Benchmark for C48H20Cl4 (P-1)

Volume
- calculated, r2SCAN+rVV10: 10.25 Å³/atom
- calculated, rVV10: 10.31 Å³/atom
- calculated, PET-MAD-S 1.6+D3(BJ) (machine-learned potential): 10.63 Å³/atom
- calculated, r2SCAN+D3(BJ): 10.37 Å³/atom
- expt.: 10.75 Å³/atom (200 K, diffraction)